Computed values

trigonal Cd2Zn2S3Se in P3m1, No. 156; DFT-PBE; cell volume per atom 24.0 Å^3/atom
beta-TaNO, uniaxial [100] strain of -0.75%; DFT-PBE; directionally averaged hole effective mass (harmonic mean) 1.260 m_e
hexagonal diamond Si in P63/mmc; PW91; cell volume per atom 20.5 Å^3/atom; vs lab value: Si (Fd-3m): volume 20.02 Å³/atom (diffraction)
tetragonal LaYAl2O6 in P4/mmm, No. 123; HSE06@PBE; calculated electronic band gap 4.90 eV
monoclinic Hf3NbN4 in C2/m, No. 12, C2/m-ordered, unlike-pair fraction 46%; DFT-PBE; DOS near E_F (about ±0.4 eV) 0.309 states/eV per atom; energy relative to the C2/m ordering with 42% unlike pairs 5.084 meV atom⁻¹
tetragonal La2FeScO6 in P4/mmm, No. 123, under an applied pressure of 10 GPa; AM05; DOS near E_F (about ±0.2 eV) 0.353 states/eV per atom; spin polarization P close to the Fermi level -76.66 %
tetragonal Sr3MgO4 in P4/mmm, No. 123; DFT-PBEsol; C33 183.5 GPa; C44 57.30 GPa; VRH Poisson's ratio 0.236; aggregate compressional wave velocity V_P 6.106 km s⁻¹; polycrystalline transverse sound velocity 3.588 km s⁻¹; Θ_D (elastic) 476.4 K
MgCdF4 in Cmmm, +1% biaxial strain in the (001) plane; DFT-PBEsol; lattice parameter a 7.033 Å; lattice constant b 7.038 Å; lattice parameter c 3.212 Å; ρ 4.443 g/cm^3; average nearest-neighbor distance ⟨d_NN⟩ 2.043 Å; distance from cadmium to the closest atom in its first coordination shell 2.221 Å
orthorhombic In3Na5O4 in Pmm2, No. 25; SevenNet-l3i5 (machine-learned potential) (remark: without LO-TO splitting); highest-frequency Γ mode without LO–TO splitting 418 cm-1
Mg2TiGeO6 in R3, -2% biaxial strain in the (0001) plane; DFT (LDA); (0001) out-of-plane strain 1.476 %
tetragonal Sr2HfPbO6 in P4/mmm, No. 123; vdW-DF-cx; effective mass of electrons 0.21 m_e
ZrPbSi2Ge4 in Pm; DFT-PBE; DOS near E_F (about ±0.4 eV) 0.396 states/eV per atom